Computed values

DFT-PBEsol gives the neutral S vacancy (4-fold site) in KFe2S3 (space group Cmcm) (24-atom simulation cell, with respect to the elemental phases) (remark: doubtful) an energy of formation of 3.41 eV.

RPBE predicts that a substitutional Ge impurity at the Al site in InAlS3 (space group R32) (1 out of 6) (remark: doubtful) has a total spin moment m_s of the cell of 0.236 μB and a maximum local spin moment of 0.041 μB.

HSE06@PBE gives the (10-10) facet of PbSnS2 (space group R-3m) (film thickness 7.1 Å) a calculated minimum direct band gap of 1.348 eV.

Experimentally, SnO2 (P42/mnm) has a band gap of 3.6 eV (n-type). HSE06@PBE gives rutile tin dioxide (at a (001) biaxial strain of +2%) a calculated widest DOS gap near the Fermi level E_F of 2.551 eV and a calculated HOMO-LUMO gap of 2.551 eV.

DFT-PBE gives TiHfCN (space group R3m) a lattice parameter a of 3.156 Å and a unit-cell parameter c of 15.41 Å.

rev-vdW-DF2 predicts that the (010) facet of V2NbTa2C5 (space group Immm) (film thickness 8.8 Å) has a DOS within ~0.2 eV of E_F of 0.475 states/eV per atom.

DFT (LDA) predicts that the (110) facet of AgCu (space group P4/nmm) (film thickness 5.9 Å) (remark: doubtful: the k-mesh, or the interpolation on it, may be too coarse) has a DOS within ~0.2 eV of E_F of 0.411 states/eV per atom.

DFT-PBE gives TiIrO3 (space group R3c) a calculated band gap of 0.00 eV.

PBE+D3 predicts that the (11-20) facet of ordered Ga0.5Al0.5N (space group P3m1) (film thickness 7.9 Å) has a calculated band gap of 2.15 eV.

Measurements on GeSe (Pnma) find a smallest direct gap of 1.52 eV (nanostructure, 4 layers, diffuse reflectance). DFT-PBE gives a nanosheet of alpha-germanium selenide (1 ML) a calculated minimum direct band gap of 1.125 eV.

SevenNet-0 (machine-learned potential) predicts that a substitutional Te impurity at the Se site (site 1 of 2) in W3MoS4Se4 (space group Pmm2) (1 out of 8) (remark: doubtful: it includes the strain energy of another functional's geometry) has a substitutional energy of 0.80 eV.

DFT-PBEsol gives the (010) facet of Pb2Bi2Te5 (space group Cm) (film thickness 9.5 Å) a VBM depth below vacuum of 4.79 eV.

DFT-PBE gives In2Al8P5As5 (space group Cm) a volume per atom of 23.2 Å^3/atom.

MACE-MPA-0 (machine-learned potential) gives a sheet of W2MoReSe8 an E_f of -0.52 eV/atom.

rev-vdW-DF2 gives a nanosheet of tungsten difluoride dioxide (WO2F2) (space group Cmcm) (thickness of 2 layers) a ⟨d_NN⟩ of 1.822 Å, a distance between the outermost atomic planes of 8.085 Å and an average layer-to-layer distance of 4.396 Å.

rSCAN predicts that Li2BiSbO6 (space group R3) has an E_f of -1.62 eV/atom.

vdW-DF-cx gives a neutral As-on-In antisite in In2AsP (space group P-4m2) (32-atom cell, from the pure elements) (remark: doubtful: it includes the strain energy of another functional's geometry) an energy of formation of 1.74 eV.

DFT-r2SCAN gives V5B2Si (space group Fmmm) a lattice parameter a of 8.135 Å, a lattice constant b of 8.137 Å and a unit-cell parameter c of 10.70 Å.

MACE-MPA-0 (machine-learned potential) gives the (010) facet of ordered Sc0.6Al0.4N (space group Immm) (film thickness 6.6 Å) a surface energy per unit area of 1.10 J m⁻².

DFT (LDA) gives Ga4Al2N4SbP (space group Cm) (remark: doubtful) a DOS within ~0.4 eV of E_F of 0.119 states/eV per atom.

DFT-r2SCAN gives the neutral S vacancy in a sheet of zirconium disulfide (ZrS2) (36-site supercell, μ_Zr at the Zr-rich limit) (remark: doubtful: it includes the strain energy of another functional's geometry) an energy of formation of 0.70 eV.

PET-OMAD-S (machine-learned potential) predicts that Hg3SI (space group Pm-3m) has a Voigt–Reuss–Hill shear modulus of 0.88 GPa, a Hill Young's modulus E_H of 2.63 GPa, a single-crystal elastic constant C11 of 30.94 GPa, a single-crystal elastic constant C12 of 30.58 GPa and a single-crystal elastic constant C44 of 2.16 GPa.

DFT (LDA) predicts that the (100) surface of KLaTi2O6 (space group I-42m) (8.2 Å film) has a CBM depth below vacuum of 4.14 eV.

EAM (force field) gives the (110) facet of B2 cobalt aluminide (space group Pm-3m) (film thickness 12.1 Å) a surface energy per unit area of 2.84 J m⁻².